DFT results

crystal & space group & system & method & remark & atomic volume [Å³ per atom] & expt. \\
\hline
YNi$_{2}$Si$_{2}$ & I4/mmm, #139 & - & PET-OMAD-S (machine-learned potential) & - & 14.6 & volume = 14.97 Å³/atom (diffraction) \\
AlBN2 & R3m & - & PET-OMat-S (machine-learned potential) & - & 8.3 & - \\
hexagonal Y2O2S & P-3m1 & -1% biaxial strain in the (11-20) plane & PET-OMat-S (machine-learned potential) & - & 16.4 & - \\
SnSi$_{4}$Ge$_{5}$ & Cm, #8 & ε_[001] = +1.5%, uniaxial & GFN1-xTB (tight binding) & - & 24.1 & - \\
TaPtSe$_{4}$ & C2/m, #12 & at 4 GPa & PBE+D3(BJ) & - & 20.1 & - \\
InGaAsSb & P3m1, #156 & (0001)-plane biaxial strain: +0.5% & PBE & - & 30.3 & - \\
MnCu$_{3}$ & Cmmm, #65 & ε_[010] = +0.75%, uniaxial & PBEsol & not the ground state & 12.0 & - \\
SbF3 & Fm-3m & - & PET-OMAD-S (machine-learned potential) & - & 11.0 & SbF3 (Ama2): volume = 16.76 Å³/atom (diffraction) \\
HAlO2 & Pa-3 & - & PBEsol & - & 6.8 & HAlO2 (Pnma): volume = 7.37 Å³/atom (diffraction) \\
zirconium nitride & P6$_{3}$/mmc, #194 & - & AM05 & - & 11.8 & ZrN (Fm-3m): volume = 11.99 Å³/atom (diffraction) \\
antifluorite magnesium plumbide & - & ε_[110] = +2%, uniaxial & PET-OMat-S (machine-learned potential) & - & 27.8 & unstrained Mg2Pb (Fm-3m): volume = 26.62 Å³/atom (diffraction) \\
ScIrSi$_{3}$ & I4mm, #107 & ε_[110] = +1.5%, uniaxial & PBE & - & 16.5 & - \\
Cu$_{9}$In$_{2}$Sn & P$\bar{3}$m1, #164 & - & WC & - & 13.8 & - \\
cubic potassium antimonide & - & at 4 GPa & r2SCAN & - & 31.6 & K3Sb (Fm-3m) at ambient pressure: volume = 38.29 Å³/atom (diffraction) \\
magnesium silicon nitride & P3m1, #156 & - & PBE+D3(BJ) & - & 10.8 & - \\
Ge$_{3}$Si & P$\bar{6}$m2, #187 & ε_[0001] = +3%, uniaxial & r2SCAN & - & 22.5 & - \\
gallium(III) sulfide & P$\bar{3}$m1, #164 & - & PET-OMat-S+D3(BJ) (machine-learned potential) & - & 18.7 & Ga2S3 (Cc): volume = 21.34 Å³/atom (294 K, diffraction) \\
La$_{2}$NCl$_{3}$ & Ibam, #72 & (001)-plane biaxial strain: +1% & PET-MAD-S 1.6 (machine-learned potential) & - & 24.9 & - \\
Zr$_{3}$WRu$_{2}$Si$_{3}$ & Amm2, #38 & - & MS2 & - & 16.0 & - \\
AsNbO$_{4}$ & Cmmm, #65 & - & PET-OMat-S (machine-learned potential) & - & 12.5 & - \\
HfIrSi & P$\bar{6}$2m, #189 & - & LDA & - & 15.2 & - \\
Fe2PtPd & Pmmm & - & PBEsol & - & 13.4 & - \\
niobium pentoxide & Pmmn, #59 & - & PBEsol & - & 13.9 & Nb2O5 (C2/c): volume = 11.91 Å³/atom (diffraction) \\
cadmium tin arsenide & R3m, #160 & - & PET-OMAD-S (machine-learned potential) & - & 28.2 & - \\
Si$_{6}$GeSn$_{5}$ & P3m1, #156 & (0001)-plane biaxial strain: -1% & PET-OMat-S+D3(BJ) (machine-learned potential) & - & 25.8 & - \\
AgCuO$_{4}$ & Amm2, #38 & at 2.5 GPa & PBEsol & - & 10.1 & - \\
LiVO$_{2}$ & R$\bar{3}$m, #166 & - & r2SCAN & - & 8.3 & - \\
CuNi$_{3}$Sn$_{2}$Bi & Cm, #8 & ε_[001] = +2%, uniaxial & PET-OMat-S (machine-learned potential) & - & 17.6 & - \\
HfSSe & P$\bar{3}$m1, #164 & at 4 GPa & LDA & - & 20.3 & - \\
Ag$_{5}$VO$_{4}$ & Pmn2$_{1}$, #31 & - & PBE+U & - & 16.2 & - \\
cadmium tin nitride & P$\bar{4}$m2, #115 & - & PET-OMat-S (machine-learned potential) & - & 16.1 & - \\
Ti$_{2}$TaCo$_{6}$Al$_{3}$ & Pmm2, #25 & - & PBEsol & - & 12.4 & - \\